We ran MACE-MPA-0 (machine-learned potential) on TaNbN2 [P-3m1] and found that its bulk modulus K is 342 GPa.
We ran DFT-PBEsol on ZrGeO4 [No. 65] (at 6 GPa) and found that its average volume per atom is 10.8 A^3/atom. When ZrGeO4 (I41/a) at ambient pressure is measured, the volume is 10.41 Å³/atom (diffraction).
When fluorite-type CoSi2 (-2.25% biaxial strain in the (110) plane) is calculated with DFT-r2SCAN, the density of states within about 0.2 eV of the Fermi energy is 0.318 states/eV per atom, the Fermi-surface average of vF is 7.791 10⁵ m/s, the energy difference ΔE with respect to the unstrained lattice is 14.76 meV per atom and the avg. in-plane stress (+ = tension) is -8.798 GPa.
We ran MACE-MPA-0 (machine-learned potential) on SrPI [I4mm] and found that its softest optical mode frequency at q = 0 (negative if unstable) is 45.37 1/cm.